- ScSb$_{5}$Se$_{6}$Te$_{3}$ in Cm: HSE06+D3 atomic volume 28.3 Å3/atom
- magnesium cadmium nitride (Mg$_{2}$CdN$_{2}$) in I4/mmm: PBEsol atomic volume 12.8 Å3/atom
- BiSb$_{3}$O$_{2}$S$_{4}$ in Cm: MACE-MPA-0 (machine-learned potential) atomic volume 22.9 Å3/atom
- Ti$_{2}$IrCo$_{2}$PtAl$_{2}$ in P$\bar{4}$m2: PET-OMat-S (machine-learned potential) atomic volume 13.9 Å3/atom
- Sr$_{4}$PSbI$_{2}$ in P2/m: HSE06 atomic volume 37.6 Å3/atom
- cadmium tin fluoride (CdSnF$_{6}$) in P4/mmm: r2SCAN atomic volume 19.2 Å3/atom [measured: CdSnF6 (R-3): volume 15.06 Å³/atom (diffraction)]
- Y4Ga3Au in Cm: HSE06 atomic volume 24.2 Å3/atom
- Sn$_{2}$Ge$_{2}$RuP$_{4}$ in P1: r2SCAN atomic volume 20.1 Å3/atom